Computed values

compound & symmetry & theory & result & observed \\
\hline
Cu$_2$O$_5$S$_2$Sc$_2$Sr$_3$ & I4/mmm & BLYP & lattice constant a 4.133 Å; lattice constant c 26.827 Å & a = 4.076, c = 25.985 Å (diffraction) \\
B1 lanthanum nitride & - & revPBE & lattice constant a 5.337 Å & a = 5.295 Å (NaCl type) \\